[HSE] c-zirconium(IV) nitride in #220: computed E_g (direct) = 1.56 eV, computed energy gap including spin-orbit interaction = 1.53 eV [expt.: band gap = 1.6 eV (cubic Th3P4 type, direct; spectroscopy combined with theory, soft X-ray spectroscopy), band gap = 1.6 eV (cubic (c-Zr3N4))]
[HSE] luzonite-type InGa3As4: computed E_g (direct) = 0.92 eV, computed energy gap including spin-orbit interaction = 0.79 eV [expt.: In0.25Ga0.75As (alloy, F-43m): band gap = 1.18 eV (film, strained on GaAs, optical measurement)]
[HSE] Ba4Hf3O10 in #139: computed E_g (direct) = 5.31 eV, computed energy gap including spin-orbit interaction = 5.16 eV
[r2SCANh] Li2Nb4O11 in #15: computed E_g (direct) = 4.21 eV, computed energy gap including spin-orbit interaction = 3.94 eV, volumetric mass density = 4.58 g/cm3, decomposition energy ΔE_d (compound minus competing phases) = 47 meV/atom
[HSE] LiLaW2O8 (lithium lanthanum tungstate) in #2: computed E_g (direct) = 5.13 eV
[HSE] ScInO3 in R-3: computed E_g (direct) = 5.09 eV, computed energy gap including spin-orbit interaction = 4.88 eV
[HSE] LaTaON2 (lanthanum tantalum oxynitride) in #1: computed E_g (direct) = 2.27 eV, computed energy gap including spin-orbit interaction = 2.24 eV [expt.: LaTaON2 (alloy, Imma): band gap = 2.0 eV (optical measurement); LaTaON2 (monoclinic perovskite, C2/m): band gap = 1.95 eV (powder, UV-vis diffuse reflectance)]
[HSE] GeAsSe in #52: computed E_g (direct) = 2.38 eV, computed energy gap including spin-orbit interaction = 2.25 eV
[HSE] Sr3In2O6 in #139: computed E_g (direct) = 3.22 eV, computed energy gap including spin-orbit interaction = 2.26 eV, volumetric mass density = 5.66 g/cm3, decomposition energy ΔE_d (compound minus competing phases) = 74 meV/atom
[HSE] CuInTeS in #24: computed E_g (direct) = 0.78 eV
[HSE] Mg3CdS4 in #115: computed E_g (direct) = 3.70 eV
[HSE] Na4CdP2 in #166: computed E_g (direct) = 1.58 eV, computed energy gap including spin-orbit interaction = 1.41 eV
[HSE] Ba3SeO6 in #12: computed E_g (direct) = 4.68 eV
[HSE] zinc aluminate spinel in #227: computed E_g (direct) = 6.04 eV
[HSE] Mg2CdO3 in P-3m1: computed E_g (direct) = 3.87 eV, computed energy gap including spin-orbit interaction = 3.70 eV
[HSE] SrAl2Sb2O7 in R32: computed E_g (direct) = 4.71 eV
[r²SCAN] NiZr2S4 in #8: computed E_g (direct) = 0.18 eV, computed energy gap including spin-orbit interaction = 0.19 eV
[HSE] InBF4 (indium(I) tetrafluoroborate) in #62: computed E_g (direct) = 5.29 eV
[HSE] Sr3WN4 in #31: computed E_g (direct) = 3.25 eV, computed energy gap including spin-orbit interaction = 3.13 eV
[HSE] Ba2HoAsO6 in Fm-3m (remark: 4f levels left out): computed E_g (direct) = 5.30 eV
[HSE] Al2GeTe in #122: computed E_g (direct) = 1.64 eV, computed energy gap including spin-orbit interaction = 1.48 eV, volumetric mass density = 3.94 g/cm3, decomposition energy ΔE_d (compound minus competing phases) = -1 meV/atom
[HSE] CaGd4O7 in #2: computed E_g (direct) = 5.33 eV, computed energy gap including spin-orbit interaction = 5.28 eV
[HSE] TiSn2O6 in P42/mnm: computed E_g (direct) = 3.54 eV
[HSE] cubic boron phosphide: computed E_g (direct) = 4.35 eV, volumetric mass density = 3.00 g/cm3, decomposition energy ΔE_d (compound minus competing phases) = -303 meV/atom [expt.: density = 2.9 g/cm³ (cubic, 298 K); BP (F-43m): smallest direct gap = 4.25 eV (film, photo- and electroreflectance)]
[HSE] LaTiSbO6 in #149: computed E_g (direct) = 4.83 eV, computed energy gap including spin-orbit interaction = 4.68 eV
[HSE] CrNbI6 in #162: computed E_g (direct) = 1.02 eV, computed energy gap including spin-orbit interaction = 0.87 eV
[HSE] NdHfSbO6 in #149 (remark: 4f levels left out): computed E_g (direct) = 5.42 eV
[HSE] InGa3N4 in #31: computed E_g (direct) = 2.39 eV [expt.: In0.25Ga0.75N (alloy, wurtzite, P63mc): band gap = 2.71 eV (film, spectroscopic ellipsometry)]
[HSE] Ag2Mo2O7 in P-1: computed E_g (direct) = 3.13 eV [expt.: smallest direct gap = 2.71 eV (diffuse reflectance)]
[HSE] In2S3 (indium sulfide) in #167: computed E_g (direct) = 1.72 eV [expt.: In2S3 (β, I41/amd): smallest direct gap = 2.03 eV (300 K, optical)]
[HSE] Li2Ti6O13 (lithium hexatitanate) in #12: computed E_g (direct) = 4.63 eV [expt.: band gap = 3.52 eV (powder)]
[HSE] chalcopyrite cadmium tin arsenide: computed E_g (direct) = 0.27 eV, computed energy gap including spin-orbit interaction = 0.18 eV [expt.: band gap = 0.26 eV (chalcopyrite), band gap = 0.26 eV]